Simulation summary

As measured, CuBe2 (Fd-3m) has a = 5.95 Å (Cu2Mg type (C15)). Within DFT-r2SCAN, C15 CuBe2 is found to have a length of lattice vector a of 5.962 Å, a ρ_calc of 5.113 g/cm3 and an average nearest-neighbour interatomic distance of 2.229 Å.

Within DFT-PBEsol, monoclinic K2I3Br [No. 12] is found to have an effective mass of electrons of 0.60 m₀.

cubic NbTaBa2O6 [No. 225] was studied in PET-OMAD-S (machine-learned potential), where its S-wave velocity of the polycrystalline material equals 3.434 km s⁻¹ and its elastic Debye temperature θD equals 477.7 K.

SrSi2-type barium silicide (+1% axial strain in the [001] direction) was studied in DFT-HSE06, where its wavenumber of the lowest-lying optical phonon at the Brillouin zone centre (negative if imaginary) equals 55.99 cm⁻¹.

trigonal Pb4SiGe3 [No. 156] (-1.5% (10-10) biaxial strain) was studied in DFT-HSE06, where its computed energy gap equals 0.00 eV.

orthorhombic Pb3SiGe4 [No. 25] was studied in DFT-HSE06, where its electronic DOS in a window of about ±0.4 eV centered on the Fermi energy equals 0.156 states/eV per atom and its alloy formation enthalpy from the Pmm2 parent compounds Pb3Ge5 and Pb3Si5 equals 2.821 meV per atom.

Experiment gives unstrained Se (gray, hexagonal, P3121) a = 4.364, c = 4.959 Å. Experiment gives unstrained Se (hexagonal-rhombohedral, P3121) a density of 4.792 g/cm³ (293 K). Within r²SCAN+D3(BJ), trigonal elemental selenium [No. 152] (-1% (0001) biaxial strain) is found to have a length of lattice vector a of 4.273 Å, a ρ_calc of 4.932 g/cm3 and an out-of-plane strain normal to (0001) of 0.462 %.

Within DFT-r2SCAN, Al2AsSb [P-4m2] (+1.2% biaxial strain in the (001) plane) is found to have a strain energy per atom of 2.331 meV per atom and an avg. in-plane stress (+ = tension) of 1.180 GPa.

NbPd [Pmma] was studied in DFT-r2SCAN, where its atomic volume equals 16.2 A^3/atom.

In the lab, MgZn3O4 (alloy, P63mc) shows a band gap of 3.83 eV (film, optical absorption). Within DFT-HSE06, MgZn3O4 [P-43m] (-4.5% uniaxial strain along [001]) is found to have a computed Eg^dir of 2.966 eV.

N2S3O2 [C2/c] (at 2 GPa) was studied in rVV10, where its atomic volume equals 15.4 A^3/atom.

HgPb2I2Cl2 [Cm] was studied in DFT-r2SCAN, where its computed energy gap equals 2.02 eV.

Hf2CSe [R-3m] was studied in r²SCAN-L, where its atomic volume equals 16.1 A^3/atom.

trigonal GeZr4S3Se7 [No. 156] was studied in HSE06+D3(BJ), where its formation energy equals -1.36 eV/atom.

Within DFT (LDA), monoclinic ZrHfSi4C6 [No. 8] (remark: doubtful: it includes the strain energy of another functional's geometry) is found to have a formation energy of -0.05 eV/atom.

Within GAM, cubic Ru3Ti [No. 221] is found to have an atomic volume of 14.2 A^3/atom.

Within DFT (LDA), GeAsSe [Pnna] is found to have a computed energy gap of 1.42 eV.

Within r²SCAN+D3(BJ), rhombohedral AlGa2Y2Sb5 [No. 160] is found to have an atomic volume of 33.2 A^3/atom.

Experimentally, Zr2Se (Pnnm) has a volume of 19.98 Å³/atom (diffraction). Within LAK, Zr2Se [P63/mmc] is found to have an atomic volume of 22.8 A^3/atom.

rhombohedral AlGaN2 [No. 166] (+0.75% axial strain in the [0001] direction) was studied in DFT (LDA), where its strain energy per atom equals 0.924 meV per atom and its uniaxial normal stress (compression negative) equals 4.493 GPa.

tetragonal In2AuAg3Y6 [No. 107] was studied in optB86b-vdW, where its electronic DOS in a window of about ±0.4 eV centered on the Fermi energy equals 0.813 states/eV per atom.

Within DFT-r2SCAN, hexagonal Ti4C2SiSn [No. 187] is found to have a formation energy of -0.86 eV/atom.

Within DFT-r2SCAN, tetragonal PbMgCs2Se4 [No. 121] is found to have a computed energy gap of 1.44 eV.

Within DFT-r2SCAN, monoclinic PbSnC3Si3 [No. 6] is found to have a formation energy of 0.56 eV/atom.